{"compound": "Mg2InAl3O8", "space_group": "Cm", "method": "r²SCAN", "directionally averaged hole effective mass (harmonic mean) [m_e]": 3.667}
{"compound": "α-quartz germanium dioxide", "method": "PBEsol", "mean high-frequency relative permittivity": 3.176, "long-wavelength refractive index n∞ averaged over polarisation directions": 1.782, "Δn (ne − no)": 0.031, "measured": "refractive index 1.708 (crystalline, 4-coordinated Ge, at 589 nm, mean over crystal directions if anisotropic), size of the birefringence 0.04 (hexagonal); GeO2 (P42/mnm): electronic permittivity 4.1 (in the basal plane)"}
{"compound": "4H-BaRuO3", "space_group": "P63/mmc", "system": "Zr substituting for Ru, 1 in 8", "method": "SevenNet-l3i5 (machine-learned potential)", "energy of substitution [eV]": -6.87}
{"compound": "Au3Cu", "space_group": "Pm-3m", "method": "PET-MAD-S 1.6 (machine-learned potential)", "atomic volume [Å3/atom]": 16.3, "measured": "volume 15.76 Å³/atom (diffraction)"}
{"compound": "molybdenum tetraboride", "space_group": "Immm", "method": "rev-vdW-DF2", "electronic density of states near the Fermi level (within about 0.2 eV) [states/eV per atom]": 0.084}
{"compound": "Y2TaNbO8", "space_group": "C2", "system": "neutral Y vacancy (site 1 of 2), 24-atom cell, from the pure elements", "method": "TPSS", "remark": "doubtful: it includes the strain energy of another functional's geometry", "E_f [eV]": 14.73}
{"compound": "ordered Cd0.25Hg0.25Zn0.5S", "space_group": "P3m1", "method": "vdW-DF-cx", "remark": "doubtful: it includes the strain energy of another functional's geometry", "formation energy from the elements [eV atom⁻¹]": -0.69}
{"compound": "PdNi2(10-10) surface", "space_group": "P-3m1", "system": "9.1 Å film", "method": "r²SCAN", "remark": "doubtful: it includes the strain energy of another functional's geometry", "surface energy σ [J m⁻²]": 1.89}